Task: estimate the SevenNet-0 (machine-learned potential) result for FeCoNi (I4mm) (-2% biaxial strain in the (100) plane).
Answer: volume 10.6 Å³ per atom

Measurements on BaMgF4 (Cmc21) find a volume of 14.44 Å³/atom (100 K, diffraction).
Task: estimate the PBE result for orthorhombic BaMgF4 (barium magnesium tetrafluoride) (Pmn2_1).
Answer: volume 15.5 Å³ per atom

Q: What does PBEsol give for trigonal Sc2AlN3 (P-3m1) (-0.8% [0001] uniaxial strain)?
A: The volume is 10.2 Å³ per atom.

Task: estimate the PET-MAD-S 1.6 (machine-learned potential) result for defect chalcopyrite ZnGa2Te4 (I-4).
Answer: volume 30.7 Å³ per atom

When WO3 (P6/mmm) is measured, the volume is 14.99 Å³/atom (diffraction).
Task: estimate the PBE result for hexagonal WO3 (P6/mmm).
Answer: volume 15.1 Å³ per atom

Q: What does PBEsol give for hexagonal SnC (tin monocarbide) (P6_3/mmc)?
A: The volume is 15.6 Å³ per atom.

Task: estimate the PBEsol result for Y3MnB7 (Cmcm).
Answer: volume 11.2 Å³ per atom

In the lab, YTaO4 (P2/c) shows a volume of 12.21 Å³/atom (diffraction).
Task: estimate the SevenNet-l3i5 (machine-learned potential) result for M-type yttrium orthotantalate.
Answer: volume 12.6 Å³ per atom

Q: What does PBEsol give for trigonal YScN2 (P-3m1)?
A: The volume is 12.7 Å³ per atom.

Q: What does PBEsol give for TaNb4CrN6 (P3m1)?
A: The volume is 10.2 Å³ per atom.

In experiments on MnO (Fm-3m), the volume is 10.96 Å³/atom (diffraction).
Task: estimate the LDA result for MnO (P42/mmc) (remark: not the ground state).
Answer: volume 10.0 Å³ per atom

Q: What does r2SCAN give for monoclinic PtPd2NiGe4 (Pm) ((001) in-plane biaxial strain of -4.5%)?
A: The volume is 15.0 Å³ per atom.